Calculated properties

r2SCAN predicts that Zr2N2O (I4/mmm) has a bulk modulus K of 157 GPa.
PBE gives cobalt(II) chromate (#63) a lattice parameter a of 5.563 Å, a b-axis lattice constant of 8.303 Å, a c-axis length of 6.139 Å, a density of 4.098 g/cm³, a nearest-neighbor distance averaged over all atoms of 1.721 Å and a minimum distance from Cr to its nearest neighbors of 1.636 Å. When it is measured, a = 5.524, b = 8.308 Å (powder, X-ray diffraction, on the paper's own axes). When CoCrO4 (phase not stated) is measured, the density is 4 g/cm³ (298 K).
PBEsol predicts that an atomically thin sheet of gallium oxychloride has a nearest-neighbor distance averaged over all atoms of 2.279 Å, a height difference Δz between the highest and lowest atoms of 4.937 Å, a lattice parameter a of 3.475 Å and a Ga-site bond length averaged over the 4 nearest neighbours of 1.966 Å.
PBEsol gives barium chloride (#62) (-2.25% biaxial strain in the (100) plane, other dimensions held) (remark: without LO-TO splitting) a highest Γ-point phonon frequency of 221 cm⁻¹.
PBE predicts that Ge3SSe2 (#164) (remark: without LO-TO splitting) has a highest Γ-point phonon frequency of 219 cm⁻¹.
HSE06@PBE gives GeSi11 (#5) (+0.75% shear strain between [100] and [010]) a calculated band-gap energy of 1.10 eV.
PBE gives Pb2HfTiO6 (Pmm2) (-0.75% uniaxial strain along [010]) a lattice parameter a of 4.055 Å, a b-axis lattice constant of 7.952 Å, a c-axis length of 4.316 Å, a density of 8.791 g/cm³, a nearest-neighbor distance averaged over all atoms of 2.050 Å and a minimum distance from Ti to its nearest neighbors of 1.764 Å.
SevenNet-0 (machine-learned potential) gives tetragonal barium titanium oxide (+3% biaxial strain in the (100) plane, other dimensions held) a lowest ω_opt(Γ) (< 0 if imaginary) of -239.5 cm⁻¹.
LDA gives SnGe (#166) (remark: doubtful) an average electron speed at the Fermi level of 7.232 10⁵ m/s.
LDA gives KFeSe2 (#15) (+2% biaxial strain in the (001) plane) a magnetization M of 0.00 Bohr magnetons per atom.
MACE-MPA-0 (machine-learned potential) gives In2GaAlO6 (#187) (+3% shear strain between [0001] and [11-20]) an energy difference ΔE with respect to the unstrained lattice of 3.252 meV per atom and a shear stress σs of 2.987 GPa.
r2SCAN predicts that ZrTiN2O (#9) (-3% biaxial strain in the (001) plane, other dimensions held) has an electron effective mass m* of 1.06 m₀.
PBE+U predicts that FeCo2F9 (#1) has a highest spin moment of any atom of 4.390 Bohr magnetons.
PBE+D3(BJ) predicts that InPS2Te2 (#5) (remark: doubtful) has a b-axis lattice constant of 9.517 Å.
r2SCAN predicts that an atomically thin sheet of Hf2ZrS4Se2 (+3.2% uniaxial strain along a shortest lattice vector) has an electron affinity of 5.02 eV.
r2SCAN+D3(BJ)-ATM predicts that WSiGe (P3212) (+0.75% uniaxial strain along [0001]) has an energy difference ΔE with respect to the unstrained lattice of 0.779 meV per atom and a uniaxial stress (+ tensile, − compressive) of 2.359 GPa.
PBEsol gives K3Cl2Br (#164) a volume per atom of 27.5 Å³/atom.
PBEsol gives BaSrZr2O6 (#123) (+1.6% uniaxial strain along [100]) a c-axis length of 8.289 Å, a density of 5.760 g/cm³, a nearest-neighbor distance averaged over all atoms of 2.246 Å, a minimum distance from O to its nearest neighbors of 2.047 Å, a maximum first-shell bond length around oxygen of 2.112 Å and a mean transverse normal strain of -0.304 %.
PBEsol gives α-tellurium dioxide (+3% biaxial strain in the (100) plane) a volume per atom of 14.8 Å³/atom. Experimentally, unstrained TeO2 (P41212) has a volume of 14.66 Å³/atom (diffraction).
PBEsol predicts that an atomically thin sheet of Mo4STe7 (remark: doubtful) has a vacuum work function of 4.41 eV.
PET-OMAD-S (machine-learned potential) predicts that AuAgGa2 (#225) (at 12 GPa) has a volume per atom of 15.2 Å³/atom.
PBEsol gives an atomically thin sheet of vanadium disulfide a vacuum work function of 5.51 eV.
Stillinger-Weber (force field) gives Zn6SeS2Te3 (#157) a single-crystal elastic constant C44 of 28.21 GPa, a Poisson's ratio νH in the Hill approximation of 0.326, a polycrystalline longitudinal sound velocity of 5.151 km s⁻¹, a vt (polycrystal) of 2.619 km s⁻¹ and an elastic-constant Debye temperature TD of 299.9 K.
PET-OMAD-S+D3(BJ) (machine-learned potential) predicts that ZrSi3O8 (#160) (at 2 GPa) has a volume per atom of 19.5 Å³/atom.